C24H14N2O2S2 (P21/c): theory against experiment

Volume: measured: 10.27 Å³/atom (100 K, diffraction) | calculated: rVV10 9.925 Å³/atom; r2SCAN+D3(BJ) 10 Å³/atom; LDA 9.381 Å³/atom; HSE06+D3 10.43 Å³/atom